Cu3Sn (Pmmn): calculated and measured properties

### Density
| source | value | notes |
|---|---|---|
| optB88-vdW | 8.71 g/cm³ | calculated |
| DFT-PBE | 8.766 g/cm³ | calculated |
| BEEF-vdW | 8.55 g/cm³ | calculated |
| experiment | 8.9 g/cm³ | orthorhombic Cu3Ti type |

### Formation energy
| source | value | notes |
|---|---|---|
| DFT-PBEsol | 0.015 eV/atom | calculated |
| BEEF-vdW | 0.011 eV/atom | calculated |
| MACE-MPA-0 (machine-learned potential) | 0.005 eV/atom | calculated |
| DFT-PBE | 0.005 eV/atom | calculated |
| optB88-vdW | 0.029 eV/atom | calculated |
| experiment | -32.8 kJ/mol, or -0.085 eV/atom | formation enthalpy, orthorhombic Cu3Ti type |

### Volume
| source | value | notes |
|---|---|---|
| BEEF-vdW | 15.02 Å³/atom | calculated |
| DFT-PBEsol | 14.03 Å³/atom | calculated |
| PET-MAD-S 1.6 (machine-learned potential) | 14.02 Å³/atom | calculated |
| optB88-vdW | 14.74 Å³/atom | calculated |
| DFT-PBE | 14.63 Å³/atom | calculated |
| BLYP | 15.71 Å³/atom | calculated |
| MACE-MPA-0 (machine-learned potential) | 14.43 Å³/atom | calculated |
| SevenNet-l3i5 (machine-learned potential) | 14.42 Å³/atom | calculated |
| DFT (LDA) | 13.34 Å³/atom | calculated |
| PET-OMat-S (machine-learned potential) | 14.47 Å³/atom | calculated |
| rSCAN | 14.04 Å³/atom | calculated |
| experiment | 14.05 Å³/atom | diffraction |